Sc$_3$IrGa$_3$Ge$_2$ [P-62m]; r2SCAN; ΔE$_f$ -0.9 eV atom⁻¹
Pb$_3$RuO$_7$ [Cmmm]; r2SCAN; ΔE$_f$ -1.1 eV atom⁻¹
K$_3$Al$_2$P$_3$ [P2$_1$/m]; r2SCAN+rVV10; ΔE$_f$ -0.7 eV atom⁻¹
Cu$_2$Cd(SeO$_3$)$_2$Cl$_2$ [C2/c]; r2SCAN+U; ΔE$_f$ -1.0 eV atom⁻¹
C$_{16}$H$_{28}$N$_2$O$_5$S [P1]; r2SCAN+rVV10; ΔE$_f$ -0.2 eV atom⁻¹
Ba$_2$ScGeS$_5$ [Cmc2$_1$]; r2SCAN+rVV10; ΔE$_f$ -1.8 eV atom⁻¹
Mg$_3$Zn$_2$Al [Fd-3m]; r2SCAN; ΔE$_f$ -0.1 eV atom⁻¹
Hf$_5$NiSn$_3$ [P6$_3$/mcm]; r2SCAN; ΔE$_f$ -0.5 eV atom⁻¹
CsPrHgSe$_3$ [Cmcm]; r2SCAN+rVV10; ΔE$_f$ -1.5 eV atom⁻¹
C$_8$H$_5$F$_3$N$_2$O [P-1]; r2SCAN+rVV10; ΔE$_f$ -0.5 eV atom⁻¹
TiIrGe [Pnma]; r2SCAN; ΔE$_f$ -0.8 eV atom⁻¹
Np$_4$PuS$_5$ [I4/m]; r2SCAN; ΔE$_f$ -2.1 eV atom⁻¹
Sr$_2$Pt$_2$In$_3$Sn [Cm]; r2SCAN; ΔE$_f$ -0.8 eV atom⁻¹
TiFeIrZn [I-4m2]; r2SCAN; ΔE$_f$ -0.4 eV atom⁻¹
Na2LiUBr6 [P21/c]; r2SCAN+U; ΔE$_f$ -1.8 eV atom⁻¹
SrTcCl$_6$ [R-3]; r2SCAN+rVV10; ΔE$_f$ -1.7 eV atom⁻¹
Rb$_2$SnTeS$_5$ [Cmc2$_1$]; r2SCAN+rVV10; ΔE$_f$ -0.7 eV atom⁻¹
Ca2ZnN2 [C2/m]; r2SCAN; ΔE$_f$ -0.8 eV atom⁻¹ [measured: Ca2ZnN2 (I4/mmm): formation enthalpy -378.9 kJ/mol, or -0.7854 eV/atom (powder, high-temperature oxide melt drop solution calorimetry)]
RbPdI$_2$Br$_6$ [P1]; r2SCAN+rVV10; ΔE$_f$ -0.5 eV atom⁻¹
EuRhIn$_2$ [Cmcm]; r2SCAN; ΔE$_f$ -0.7 eV atom⁻¹
Fr$_4$O$_5$Te [I4]; r2SCAN+rVV10; ΔE$_f$ -1.5 eV atom⁻¹
Na2TiSnF8 [Cmmm]; r2SCAN; ΔE$_f$ -3.1 eV atom⁻¹
Sc$_6$Si$_2$BiSe$_3$ [C2/m]; r2SCAN; ΔE$_f$ -1.3 eV atom⁻¹
Sr$_3$ZnAl$_4$ [Pmmn]; r2SCAN; ΔE$_f$ -0.3 eV atom⁻¹
UMo$_6$S$_8$ [R-3]; r2SCAN; ΔE$_f$ -1.0 eV atom⁻¹
MnSi$_3$P$_3$ [P2$_1$]; r2SCAN; ΔE$_f$ -0.2 eV atom⁻¹
NiMnTeS [R3m]; r2SCAN+rVV10; ΔE$_f$ -0.5 eV atom⁻¹
MgRhSn [F-43m]; r2SCAN; ΔE$_f$ -0.5 eV atom⁻¹
Sr2NpHfO6 [C2/m]; r2SCAN+U; ΔE$_f$ -3.6 eV atom⁻¹
YNi$_2$In$_3$ [Cmcm]; r2SCAN; ΔE$_f$ -0.3 eV atom⁻¹
KRhF$_6$ [R-3]; r2SCAN; ΔE$_f$ -2.1 eV atom⁻¹
MnC6O2N6H8 [C2/m]; r2SCAN+rVV10; ΔE$_f$ -0.2 eV atom⁻¹